Simulation summary

At the SCAN level, TiSiO4 [No. 65] (remark: without LO-TO splitting) shows a highest Γ-point phonon frequency of 878 1/cm.

According to SevenNet-l3i5 (machine-learned potential), a two-dimensional structure of P (remark: without LO-TO splitting) has a highest Γ-point phonon frequency of 431 1/cm.

According to PBE+D3(BJ), 2H-TaS2 [No. 194] (remark: without LO-TO splitting) has a highest Γ-point phonon frequency of 397 1/cm. In experiments on TaS2 (P63/mmc), the highest zone-centre phonon is 400 cm⁻¹ (2H, Raman spectroscopy).

According to DFT-PBE, Ge3Sn [No. 164] (-1.6% biaxial strain in the (0001) plane) (remark: without LO-TO splitting) has a highest Γ-point phonon frequency of 266 1/cm.

At the PET-OMat-S (machine-learned potential) level, vanadium nickel silicide (VNiSi) [No. 216] (on the lattice of TaNiSi) (remark: without LO-TO splitting) shows a highest Γ-point phonon frequency of 279 1/cm.

At the PET-OMAD-S (machine-learned potential) level, antifluorite Mg2Pb (remark: without LO-TO splitting) shows a highest Γ-point phonon frequency of 199 1/cm.

According to DFT-PBEsol, L12 Pt3Fe [Pm-3m] (remark: not the ground state; without LO-TO splitting) has a highest Γ-point phonon frequency of 194 1/cm.

At the DFT (r2SCAN) level, indium telluride (InTe) [No. 225] (+1% biaxial strain in the (001) plane, other dimensions held) (remark: without LO-TO splitting) shows a highest Γ-point phonon frequency of 84 1/cm.

According to SevenNet-l3i5 (machine-learned potential), cadmium copper oxide (CdCuO2) [No. 123] (remark: without LO-TO splitting) has a highest Γ-point phonon frequency of 584 1/cm.

At the DFT-PBE level, Li2TaAsO6 [No. 148] (remark: without LO-TO splitting) shows a highest Γ-point phonon frequency of 834 1/cm.

According to PET-OMat-S (machine-learned potential), Sc2BN3 [No. 71] (remark: without LO-TO splitting) has a highest Γ-point phonon frequency of 705 1/cm.

At the DFT-PBE level, Na2Hg [I4/mcm] (remark: without LO-TO splitting) shows a highest Γ-point phonon frequency of 142 1/cm.

At the MACE-MPA-0 (machine-learned potential) level, Hg5STe4 [R3m] (remark: without LO-TO splitting) shows a highest Γ-point phonon frequency of 223 1/cm.

At the DFT-PBE level, wurtzite AlAs (+2% biaxial strain in the (0001) plane) (remark: without LO-TO splitting) shows a highest Γ-point phonon frequency of 341 1/cm. When unstrained AlAs (zinc blende, F-43m) is measured, the highest zone-centre phonon is 363 cm⁻¹ (Raman).

At the SevenNet-0+D3(BJ) (machine-learned potential) level, corundum-type Rh2O3 (+0.8% biaxial strain in the (0001) plane) (remark: without LO-TO splitting) shows a highest Γ-point phonon frequency of 510 1/cm.

According to DFT-PBEsol, a two-dimensional structure of indium gallium selenide (InGaSe2) (+0.75% biaxial strain in its plane) (remark: without LO-TO splitting) has a highest Γ-point phonon frequency of 270 1/cm.

At the DFT (r2SCAN) level, TaSiC2 [No. 186] (remark: without LO-TO splitting) shows a highest Γ-point phonon frequency of 722 1/cm.

According to PBE+D3(BJ), HgZnAsI [P3m1] (remark: without LO-TO splitting) has a highest Γ-point phonon frequency of 233 1/cm.

At the PBE+D3(BJ) level, MgAl2S2Se2 [No. 166] (remark: without LO-TO splitting) shows a highest Γ-point phonon frequency of 576 1/cm.

At the DFT-PBEsol level, vacancy-ordered double perovskite Cs2SnI6 (+2% uniaxial strain along [001]) (remark: without LO-TO splitting) shows a highest Γ-point phonon frequency of 158 1/cm.

According to MACE-MPA-0 (machine-learned potential), the Co-Pd-Fe compound Co3PdFe2 [No. 156] (remark: without LO-TO splitting) has a highest Γ-point phonon frequency of 232 1/cm.

According to MEAM (force field), hcp Ir (-2% biaxial strain in the (0001) plane) (remark: without LO-TO splitting) has a highest Γ-point phonon frequency of 277 1/cm.

At the PET-OMat-S (machine-learned potential) level, Pb4SSe2Te [No. 160] (remark: without LO-TO splitting) shows a highest Γ-point phonon frequency of 187 1/cm.

According to PET-OMAD-S (machine-learned potential), cubic Mg2Sn (+4.5% shear strain between [001] and [110]) (remark: without LO-TO splitting) has a highest Γ-point phonon frequency of 216 1/cm. In experiments on unstrained Mg2Sn (antifluorite, Fm-3m), the highest zone-centre phonon is 221 cm⁻¹ (ceramic, 300 K, Raman spectroscopy).

According to DFT-PBEsol, copper oxide (Cu2O) [No. 224] (-0.75% biaxial strain in the (001) plane) (remark: without LO-TO splitting) has a highest Γ-point phonon frequency of 661 1/cm. In the lab, unstrained Cu2O (Pn-3m) shows a highest zone-centre phonon of 79 meV, or 637 cm⁻¹ (Γ4- (Γ15-) mode).

At the DFT-PBE level, NiAs-type TiAs [No. 194] (-0.8% biaxial strain in the (0001) plane) (remark: without LO-TO splitting) shows a highest Γ-point phonon frequency of 266 1/cm.

At the DFT-PBE level, zinc-blende GaN [F-43m] (+2.25% uniaxial strain along [111], other dimensions held) (remark: without LO-TO splitting) shows a highest Γ-point phonon frequency of 502 1/cm. Measurements on unstrained GaN (F-43m) find a highest zone-centre phonon of 552 cm⁻¹.

At the PET-OMat-S (machine-learned potential) level, a two-dimensional structure of InSbSeTe2 (remark: without LO-TO splitting) shows a highest Γ-point phonon frequency of 178 1/cm.

At the PET-MAD-S 1.6 (machine-learned potential) level, HgZnSSe [No. 156] (remark: without LO-TO splitting) shows a highest Γ-point phonon frequency of 306 1/cm.

At the rigid-ion Morse (force field) level, cassiterite (SnO2) (+2.25% shear strain between [100] and [001]) (remark: without LO-TO splitting) shows a highest Γ-point phonon frequency of 858 1/cm. In experiments on unstrained SnO2 (rutile, P42/mnm), the highest zone-centre phonon is 776 cm⁻¹ (single crystal, B2g, Raman).

At the DFT (r2SCAN) level, chromium silicide (CrSi2) [No. 181] (remark: without LO-TO splitting) shows a highest Γ-point phonon frequency of 491 1/cm. Experimentally, it has a highest zone-centre phonon of 456 cm⁻¹ (single crystal, 295 K, circularly polarised Raman).

According to DFT-PBE, AgSbSeTe [No. 156] (+2% biaxial strain in the (0001) plane, other dimensions held) (remark: without LO-TO splitting) has a highest Γ-point phonon frequency of 137 1/cm.